| crystal | symmetry | case | functional | remark | result | measured |
|---|---|---|---|---|---|---|
| TaNbCu3Ru3 | P4mm | - | PET-OMAD-S (machine-learned potential) | - | wavenumber of the lowest-lying optical phonon at the Brillouin zone centre (negative if imaginary) 102.0 cm-1 | - |
| CoNiGa2 | #123 | - | DFT-LDA | - | heat of formation -0.35 eV/atom | - |
| In2AlGaB2N6 | #1 | - | DFT (r2SCAN) | - | volume per atom 11.2 A^3/atom | - |
| CsLiCdSe2 | I-4m2 | - | DFT (PBEsol) | - | ε_s 10.6 | - |
| pyrite FeS2 | #205 | at 5 GPa | PET-MAD-S 1.6 (machine-learned potential) | - | κ_l,avg (300 K) 42.24 W m⁻¹ K⁻¹; average lattice thermal conductivity of the isotopically pure crystal at 300 K 44.74 W m⁻¹ K⁻¹ | FeS2 (Pa-3) at ambient pressure: thermal conductivity = 47.8 W/(m K) (single crystal, 295 K) |
| NaAgF2 | #11 | +2% uniaxial strain along [100] | evGW@r²SCAN | - | theoretical minimum direct band gap 4.924 eV | - |
| LiNbPtHg | F-43m | - | DFT-LDA | - | theoretical energy gap 0.79 eV | - |
| LiTaNb2O8 | Cm | - | optB86b-vdW | doubtful | electron effective mass 2.60 m₀ | - |
| Zr3Ir2NiZnAl2 | #38 | on the lattice of Ti3Ir2NiZnAl2 | DFT (r2SCAN) | - | density of states N(E) averaged over approximately E_F ± 0.2 eV 0.459 states/eV per atom | - |
| ZrRuSe | #216 | - | DFT-LDA | - | density of states N(E) averaged over approximately E_F ± 0.2 eV 0.152 states/eV per atom; Fermi-surface average of v_F 2.521 10⁵ m/s | - |
| spinel CdIn2O4 | Fd-3m | -2% biaxial strain in the (110) plane | DFT (r2SCAN) | - | volume per atom 13.6 A^3/atom | unstrained CdIn2O4 (Fd-3m): volume = 13.75 Å³/atom (diffraction) |
| Zr3NbZn2 | P4/mmm | - | DFT (r2SCAN) | - | ρλ along the c-axis 24.45 10⁻¹⁶ Ω m² | - |
| ordered Ti0.5Zr0.5Mo2 | #216 | - | hybrid DFT (HSE06) | without LO-TO splitting | highest-frequency Γ mode without LO–TO splitting 346 cm-1 | - |
| MnBeGeSiAs4 | I-4 | - | hybrid DFT (HSE06) | - | largest local spin magnetic moment μ_spin 4.423 Bohr magnetons | - |
| BeMgCd2Te2Se2 | Cmm2 | - | r²SCAN-L | - | volume per atom 28.0 A^3/atom | - |
| L10 TaIr | - | - | AM05 | - | compression modulus 304 GPa | - |
| antiperovskite Lu3AlC | - | - | r²SCAN-L | - | volume per atom 21.0 A^3/atom | - |
| BeHgMg2S4 | #160 | - | MACE-MPA-0 (machine-learned potential) | - | heat of formation -0.91 eV/atom | - |
| LuCo2Ge2 | #139 | - | PBEsol+DMFT | - | maximum long-time d-shell magnetic moment in the paramagnetic phase 0.169 Bohr magnetons; largest unscreened (instantaneous) d-shell local moment 1.396 Bohr magnetons; mass enhancement factor 1.310 | - |
| In4Ga3Sb7 | #160 | - | DFT (PBEsol) | - | shear modulus (VRH average) 22.84 GPa; VRH Young's modulus 58.69 GPa; single-crystal elastic constant C11 78.28 GPa; single-crystal elastic constant C12 30.53 GPa; single-crystal elastic constant C13 26.08 GPa; single-crystal elastic constant C33 87.49 GPa | - |
| LaNbO4 | #141 | - | hybrid DFT (HSE06) | - | heat of formation -3.22 eV/atom | - |
| Hf2Nb2CN2 | #44 | - | BEEF-vdW | - | heat of formation -1.04 eV/atom | - |
| BaPtTe | P63/mmc | - | PET-OMAD-S (machine-learned potential) | without LO-TO splitting | highest-frequency Γ mode without LO–TO splitting 153 cm-1 | - |
| Li3PO4 | #121 | - | hybrid DFT (HSE06) | - | theoretical minimum direct band gap 8.560 eV; shear modulus (VRH average) 48.10 GPa; VRH Young's modulus 119.8 GPa; single-crystal elastic constant C11 127.5 GPa; single-crystal elastic constant C12 45.04 GPa; single-crystal elastic constant C13 61.60 GPa | Li3PO4 (γ, Pnma): band gap = 8.0 eV (single crystal) |
| Cs3RbTe2 | P-4m2 | - | r²SCAN+D3(BJ) | - | volume per atom 56.8 A^3/atom | - |
| PbMgZn2Se2Te2 | #8 | - | DFT (PBEsol) | - | compression modulus 47 GPa | - |
| SrPb4Se4S | #71 | - | DFT (r2SCAN) | doubtful | electron effective mass 0.22 m₀ | - |
| Ag2ZnGeTe2Se2 | #1 | - | DFT (r2SCAN) | - | wavenumber of the lowest-lying optical phonon at the Brillouin zone centre (negative if imaginary) 25.20 cm-1 | - |
| Sr2AuAs | #160 | - | DFT (PBEsol) | doubtful: the gap is so narrow that the bands may be inverted | reciprocal of the direction-averaged inverse hole effective mass 1.293 m₀ | - |
| Hf4TiS6Se4 | P3m1 | +1% uniaxial strain along [1-100] | r²SCAN+D3(BJ) | without LO-TO splitting | highest-frequency Γ mode without LO–TO splitting 329 cm-1 | - |
| MgScIrCu | F-43m | - | DFT (PBEsol) | - | Debye temperature from elastic wave velocities 291.6 K | - |
| ordered InP0.8Sb0.2 | #44 | -1.2% biaxial strain in the (100) plane | MACE-MPA-0 (machine-learned potential) | - | wavenumber of the lowest-lying optical phonon at the Brillouin zone centre (negative if imaginary) 42.26 cm-1 | - |